DFT results

When Cd4SSeTe2 (R3m) is calculated with PBE, the lattice parameter along the a axis is 4.487 Å and the lattice constant c is 43.98 Å.
We ran PBE on AlV (P4/mmm, no. 123) and found that its lattice parameter along the a axis is 2.673 Å and its lattice constant c is 4.019 Å.
When a P-on-C substitution (next to 2 Mo and 4 W) in CMoW (I-4m2, no. 119) (1 in 10) is calculated with PBEsol, the lattice parameter along the a axis is 4.322 Å, the lattice constant c is 8.026 Å, the avg. dopant–NN distance (6 neighbors) is 2.307 Å and the ΔV_atom/V_atom is 2.752 %.
When LaO6RuSc2 (R3, no. 146) is calculated with PBEsol, the lattice parameter along the a axis is 5.444 Å and the lattice constant c is 14.45 Å.
We ran PBE on Hg substituting for Ga in GaAlPSb (I212121) (1 in 8) and found that its lattice parameter along the a axis is 5.835 Å, its unit-cell parameter b is 5.838 Å, its lattice constant c is 11.94 Å, its avg. dopant–NN distance (4 neighbors) is 2.691 Å and its ΔV_atom/V_atom is 0.921 %.
When CSTl2V (P-6m2, no. 187) is calculated with PBE, the lattice parameter along the a axis is 3.526 Å and the lattice constant c is 9.499 Å.
When InN3ScY (P3m1, no. 156) is calculated with PBEsol, the lattice parameter along the a axis is 3.321 Å, the lattice constant c is 7.946 Å, the ρ is 6.362 g/cc, the mean nearest-neighbour distance is 2.305 Å and the min. internuclear distance is 2.249 Å.
When Al3InMg17Sn3 (C2, no. 5) is calculated with PBE, the lattice parameter along the a axis is 12.12 Å, the unit-cell parameter b is 10.78 Å and the lattice constant c is 8.178 Å.
When an Al-on-Zr substitution in Ba2O6PbZr (P4/mmm, no. 123) (1 in 4) is calculated with PBE, the lattice parameter along the a axis is 5.993 Å, the lattice constant c is 4.270 Å, the avg. dopant–NN distance (6 neighbors) is 1.995 Å and the ΔV_atom/V_atom is -2.113 %.
We ran PBE on ThCr2Si2-type BaPd2As2 (I4/mmm) and found that its lattice parameter along the a axis is 4.530 Å, its lattice constant c is 10.67 Å, its ρ is 7.588 g/cc, its mean nearest-neighbour distance is 2.773 Å and its min. internuclear distance is 2.592 Å. When it is measured, a = 4.489, c = 10.322 Å (ThCr2Si2-type tetragonal, single crystal, 300 K, powder X-ray diffraction).
We ran PBE on NbSe4Tl3 (I-43m, no. 217) and found that its lattice parameter along the a axis is 8.025 Å, its ρ is 6.567 g/cc, its mean nearest-neighbour distance is 2.739 Å and its average distance from Nb to its 4 nearest neighbors is 2.416 Å.
We ran r2SCAN on Al6MoTi (C2/m, no. 12) and found that its lattice parameter along the a axis is 9.231 Å, its unit-cell parameter b is 3.775 Å and its lattice constant c is 7.622 Å.
When Gadox (gadolinium oxysulphide) is calculated with PBE, the lattice parameter along the a axis is 3.868 Å, the lattice constant c is 6.691 Å, the ρ is 7.250 g/cc, the mean nearest-neighbour distance is 2.434 Å and the average distance from S to its 6 nearest neighbors is 2.920 Å. Experiment gives it a = 3.851, c = 6.667 Å (hexagonal La2O3 type) and a density of 7.3 g/cm³ (Tb-activated phosphor).
When HgAs2O6 (P-31m) is calculated with PBE, the lattice parameter along the a axis is 4.956 Å, the lattice constant c is 5.114 Å, the ρ is 6.814 g/cc, the mean nearest-neighbour distance is 1.930 Å and the average distance from As to its 6 nearest neighbors is 1.869 Å. As measured, it has a = 4.84, c = 4.98 Å (PbSb2O6 type).
We ran PBE on a (001) thin film of palladium (Pd) (about 14 Å thick) and found that its lattice parameter along the a axis is 2.787 Å, its mean nearest-neighbour distance is 2.775 Å and its separation of the outermost nuclei along the surface normal is 11.76 Å.
When vacancy-ordered double perovskite rubidium hexachloropalladate(IV) is calculated with PBEsol, the lattice parameter along the a axis is 9.812 Å, the ρ is 3.446 g/cc, the mean nearest-neighbour distance is 2.575 Å and the min. internuclear distance is 2.318 Å. When it is measured, a = 9.87 Å (cubic).
We ran PBE on MgSeO (R3) and found that its lattice parameter along the a axis is 8.003 Å and its lattice constant c is 9.909 Å.
When a P-on-S substitution in cattierite (cobalt disulphide) (1 in 16) is calculated with PBEsol, the lattice parameter along the a axis is 5.387 Å, the avg. dopant–NN distance (4 neighbors) is 2.226 Å and the ΔV_atom/V_atom is -0.636 %.
When a Ga-on-Mg substitution (site 5 of 5) in CaMg5Te6 (Cm, no. 8) (10% Ga) is calculated with PBEsol, the lattice parameter along the a axis is 24.40 Å, the unit-cell parameter b is 4.632 Å, the lattice constant c is 7.401 Å, the avg. dopant–NN distance (4 neighbors) is 2.820 Å and the ΔV_atom/V_atom is -0.003 %.
We ran r2SCAN on A15 Nb3Sn (Pm-3n) and found that its lattice parameter along the a axis is 5.303 Å. In experiments on it, a = 5.29 Å (A15, annealed at 1200 C).
When a Sb-on-S substitution in Cu2STe (P4mm, no. 99) (12.5% Sb) is calculated with PBE+D3(BJ), the lattice parameter along the a axis is 3.682 Å, the lattice constant c is 5.509 Å, the avg. dopant–NN distance (4 neighbors) is 2.672 Å and the ΔV_atom/V_atom is 1.900 %.
When a S-on-Se substitution (site 1 of 2) in H7Na5O18Se4 (P-1, no. 2) (1 in 4) is calculated with PBE, the lattice parameter along the a axis is 6.062 Å, the unit-cell parameter b is 7.357 Å, the lattice constant c is 9.980 Å, the avg. dopant–NN distance (4 neighbors) is 1.501 Å and the ΔV_atom/V_atom is -2.100 %.
We ran PBEsol on C5Ge2Si3 (R3m, no. 160) and found that its lattice parameter along the a axis is 3.145 Å and its lattice constant c is 40.05 Å.
When Al2C4Ti3W3 (P-3m1, no. 164) is calculated with PBE, the lattice parameter along the a axis is 3.027 Å and the lattice constant c is 18.75 Å.
When HfN (I4/mmm) (under +0.75% of biaxial strain in the (001) plane) is calculated with PBE, the lattice parameter along the a axis is 3.240 Å and the lattice constant c is 4.535 Å.
When a Sn-on-In substitution in Al2AsInP2 (Imm2, no. 44) (1 in 5) is calculated with PBEsol, the lattice parameter along the a axis is 3.985 Å, the unit-cell parameter b is 12.12 Å, the lattice constant c is 5.660 Å, the avg. dopant–NN distance (4 neighbors) is 2.609 Å and the ΔV_atom/V_atom is 0.182 %.
We ran PBE on marcasite-type osmium diantimonide and found that its lattice parameter along the a axis is 6.012 Å, its unit-cell parameter b is 6.759 Å and its lattice constant c is 3.252 Å. Experimentally, it has a = 5.938, b = 6.696, c = 3.204 Å (298 K, diffraction, on the paper's own axes).
We ran PBEsol on an As-on-Ge substitution (site 6 of 6) in Ge3Sn2 (Cm, no. 8) (1 in 18) and found that its lattice parameter along the a axis is 14.17 Å, its unit-cell parameter b is 4.283 Å, its lattice constant c is 10.44 Å, its avg. dopant–NN distance (4 neighbors) is 2.605 Å and its ΔV_atom/V_atom is 0.890 %.
When In8RuP6As3 (Cm) (far pair) is calculated with PBEsol, the lattice parameter along the a axis is 15.36 Å, the unit-cell parameter b is 12.49 Å, the lattice constant c is 9.880 Å and the minimum Ru–Ru separation is 6.565 Å.
When N substituting for O (next to 4 Mg and 2 Zn) in MgZnO2 (P4/mmm) (1 in 16) is calculated with PBEsol, the lattice parameter along the a axis is 3.020 Å, the lattice constant c is 4.197 Å, the avg. dopant–NN distance (6 neighbors) is 2.094 Å and the ΔV_atom/V_atom is 0.113 %.
We ran PBE on a Sr-on-Ca substitution in calcium boride (CaB6) (Pm-3m, no. 221) (1 in 8) and found that its lattice parameter along the a axis is 4.154 Å, its avg. dopant–NN distance (24 neighbors) is 3.062 Å and its ΔV_atom/V_atom is 0.461 %.
We ran PBEsol on a (10-10) film of Nb2C (about 8 Å thick) and found that its lattice parameter along the a axis is 3.108 Å, its unit-cell parameter b is 4.944 Å, its mean nearest-neighbour distance is 2.135 Å and its separation of the outermost nuclei along the surface normal is 6.659 Å.